Calculated properties

Q: What does GGA-PBEsol give for Ga2B2P3Sb (space group R3m) (remark: doubtful)?
A: The lattice thermal conductivity in the c direction at 300 K is 19.74 W m-1 K-1.

Task: estimate the GGA-PBEsol result for keutschite (AgCu₂AsS₄) (remark: doubtful).
Answer: lattice thermal conductivity in the c direction at 300 K 1.316 W m-1 K-1

Task: estimate the GGA-PBEsol result for CdHgTe2 (space group P-4m2) (2 + 2 superlattice) (remark: doubtful).
Answer: lattice thermal conductivity in the c direction at 300 K 1.654 W m-1 K-1

Task: estimate the rev-vdW-DF2 result for boron monosulfide (BS) (space group P$\bar{3}$m1) (remark: doubtful: two programs disagree under rev-vdW-DF2).
Answer: lattice thermal conductivity in the c direction at 300 K 6.592 W m-1 K-1

Task: estimate the GGA-PBEsol result for anatase TiO2 (space group I41/amd) (-0.8% uniaxial strain along [001]) (remark: doubtful).
Answer: lattice thermal conductivity in the c direction at 300 K 6.538 W m-1 K-1
Experimentally, TiO2 (I41/amd) has a thermal conductivity of 4.3 W/(m K) (film, 345 nm, along c, 295 K, time-domain thermoreflectance).

Q: What does r²SCAN give for gallia (Ga$_2$O$_3$) (space group R3m) (remark: doubtful)?
A: The lattice thermal conductivity in the c direction at 300 K is 7.640 W m-1 K-1.
In experiments on Ga2O3 (β, C2/m), the thermal conductivity is 21 W/(m K).

Q: What does r²SCAN give for MgCd5Se4Te2 (space group P31m) (remark: doubtful)?
A: The lattice thermal conductivity in the c direction at 300 K is 3.384 W m-1 K-1.

Q: What does r²SCAN give for AsGa$_3$In$_3$Sb$_5$ (space group P3m1) (remark: doubtful)?
A: The lattice thermal conductivity in the c direction at 300 K is 9.590 W m-1 K-1.